DFT results

RbAgO2 [Cmcm], Cl substituting for O, 1 in 16 by r²SCAN => total spin magnetic moment of the cell 1 μB, largest single-site spin moment (m_max) 0.363 μB
UAsS [P4/nmm], point defect H_i[0], 24-atom supercell by LDA => N(E) within ~0.4 eV of EF 1.646 states/eV per atom, DOS spin polarization near EF 55.30 %, total spin magnetic moment of the cell 15.93 μB, largest single-site spin moment (m_max) 1.617 μB
Sc3RhGaAl2Sn2 [Amm2] by SevenNet-0 (machine-learned potential) => enthalpy of formation -0.71 eV/atom
Ta4Al2CN [P-3m1], point defect S_N, 1 out of 4 by LDA => N(E) within ~0.4 eV of EF 0.373 states/eV per atom
TiCr2 [Fd-3m], point defect In_Ti, 1 out of 8 by GGA-PBEsol => N(E) within ~0.4 eV of EF 0.793 states/eV per atom
Ca2Pt3AgGe4 [P-4m2] by r²SCAN => N(E) within ~0.4 eV of EF 0.416 states/eV per atom
Sr2SnO4 [Cmce] by LDA (remark: doubtful) => directionally averaged hole effective mass (harmonic mean) 2.761 mₑ
YSc6Se8 [I4/mmm], point defect I_Se (6-fold site), 1 out of 16 by r²SCAN+SOC => N(E) within ~0.4 eV of EF 0.397 states/eV per atom
SrAuBiSe3 [P21/m], neutral Se vacancy (next to 2 Au), 24-atom cell by GGA-PBEsol => greatest distance moved by any host atom 0.471 Å
Hf3TaSiGe [Aem2] by PET-MAD-S 1.6 (machine-learned potential) => polycrystalline shear modulus in the Voigt-Reuss-Hill approximation 91.49 GPa, VRH-averaged elastic modulus E 225.2 GPa, Hill-averaged Poisson ratio 0.231, longitudinal sound velocity vl (polycrystalline) 4.572 km s⁻¹, polycrystalline shear wave velocity 2.705 km s⁻¹, Debye temperature ΘD from the average sound velocity 339.9 K
AgRh3Ni3Pt2 [Cm] by r²SCAN => enthalpy of formation 0.06 eV/atom
SnPtS2Te2 [P3m1], point defect Ga_Sn, 25% Ga substitution by rev-vdW-DF2 => N(E) within ~0.4 eV of EF 0.233 states/eV per atom
Mo2Ru4CuAl [R-3m], point defect Vac_Ru[0] (8-fold site), relative to the pure elements, supercell of 32 atoms by r²SCAN+SOC (remark: doubtful: it includes the strain energy of another functional's geometry) => formation enthalpy 1.90 eV
Ca2Pt3AlSi4 [C222], point defect Pd_Pt (4-fold site), 1 out of 9 by rev-vdW-DF2 => N(E) within ~0.4 eV of EF 0.355 states/eV per atom
CsRbI2Cl12 [R-3m] by r²SCAN (remark: doubtful) => average electron effective mass 0.72 mₑ
Y2PtGa2 [C2/m] by GGA-PBEsol => Debye temperature ΘD from the average sound velocity 276.3 K
TlGaF6 [R-3], point defect Si_Ga, 1 out of 4 by mBEEF (remark: doubtful) => total spin magnetic moment of the cell 0.406 μB, largest single-site spin moment (m_max) 0.066 μB
MnFeNi6 [P4/mmm], Pd substituting for Ni (next to 2 Fe, 2 Mn and 8 Ni), 1 in 24 by EV93 => N(E) within ~0.4 eV of EF 0.701 states/eV per atom, DOS spin polarization near EF -33.61 %, total spin magnetic moment of the cell 40.31 μB, largest single-site spin moment (m_max) 3.419 μB
CsMnBr3 [P63/mmc], (10-10) surface, 6.5 Å film by r²SCAN+rVV10 (remark: not the ground state) => IP 5.12 eV
Cs2K2CdAsP [R3m] by r²SCAN => cell volume per atom 42.4 Å³ per atom
CdSn7O8 [Amm2], point defect Vac_Sn[0] (site 3 of 5), relative to the pure elements, supercell of 32 atoms by MACE-MPA-0+D3(BJ) (machine-learned potential) => formation enthalpy 2.37 eV
AgSbTe2 [P-3m1], point defect Vac_Ag[0] (site 1 of 2), 36-atom supercell by LDA => N(E) within ~0.4 eV of EF 0.514 states/eV per atom
Ti5NbCN5 [P3m1], point defect C_N[0] (site 1 of 5), 48-atom supercell by r²SCAN => mean radial shift ⟨Δr⟩ of the defect's first neighbours (negative if inward) -0.013 Å, greatest distance moved by any host atom 0.109 Å
PuRu [Pm-3m] by LDA (remark: doubtful) => cell volume per atom 17.8 Å³ per atom; vs measured: volume = 19.03 Å³/atom (diffraction)